{"formula": "Ge4SnSiN8", "sg": "R3m", "case": "+0.5% biaxial strain in the (0001) plane", "xc": "r2SCAN meta-GGA", "calculated band gap Eg [eV]": 2.03}
{"formula": "CsCl-type CsBr", "sg": "Pm-3m", "xc": "HSE06@PBE", "calculated band gap Eg [eV]": 5.34, "experiment": "band gap = 7.3 eV"}
{"formula": "B1 ZnO", "case": "-0.8% biaxial strain in the (001) plane", "xc": "HSE06@PBE", "calculated band gap Eg [eV]": 2.70, "experiment": "unstrained ZnO (hexagonal, P63mc): band gap = 3.35 eV"}
{"formula": "trigonal Sc₄InBAs₆", "sg": "P3m1", "xc": "HSE06 hybrid DFT", "calculated band gap Eg [eV]": 0.27}
{"formula": "rhombohedral CaCN₂", "sg": "R3̄m", "case": "+1% biaxial strain in the (0001) plane, other dimensions held", "xc": "PBE0@PBE", "calculated band gap Eg [eV]": 5.53}
{"formula": "rhombohedral Hf₂Zr₂NbN₅", "sg": "R3m", "case": "-4.5% biaxial strain in the (0001) plane", "xc": "r2SCAN meta-GGA", "calculated band gap Eg [eV]": 0.00}
{"formula": "hexagonal GaBNP", "sg": "P6̄m2", "case": "+1% biaxial strain in the (0001) plane, other dimensions held", "xc": "HSE06@PBE", "calculated band gap Eg [eV]": 1.38}
{"formula": "1T-NiTe2", "sg": "P-3m1", "case": "-1.5% biaxial strain in the (10-10) plane", "xc": "PBE+D3(BJ)", "calculated band gap Eg [eV]": 0.00, "experiment": "unstrained NiTe2 (P-3m1): band gap = 0 eV (a metal, no gap)"}
{"formula": "trigonal InAlPAs", "sg": "P3m1", "case": "-1% biaxial strain in the (0001) plane", "xc": "LDA (VWN)", "calculated band gap Eg [eV]": 1.07}
{"formula": "Cu2AgSn", "sg": "Fm-3m", "xc": "GGA-PBEsol", "calculated band gap Eg [eV]": 0.00}
{"formula": "hexagonal CoVN₂Cl₂", "sg": "P6̄m2", "xc": "rev-vdW-DF2", "calculated band gap Eg [eV]": 0.00}
{"formula": "cubic MgAuF₃", "sg": "Pm3̄m", "xc": "LDA (VWN)", "calculated band gap Eg [eV]": 0.00}
{"formula": "HAuO2", "sg": "Pmn21", "xc": "DFT-LDA", "remark": "doubtful: the cell's symmetry or starting geometry may have kept it from a lower structure", "calculated band gap Eg [eV]": 0.00}
{"formula": "BaMnPBi", "sg": "I4/mmm", "xc": "TPSS", "calculated band gap Eg [eV]": 0.00}
{"formula": "wolframite-type ScTaO4", "sg": "P2/c", "xc": "HSE06 hybrid DFT", "calculated band gap Eg [eV]": 5.75}
{"formula": "trigonal SnPtS₂Se₂", "sg": "P3m1", "xc": "HSE06 hybrid DFT", "calculated band gap Eg [eV]": 0.47}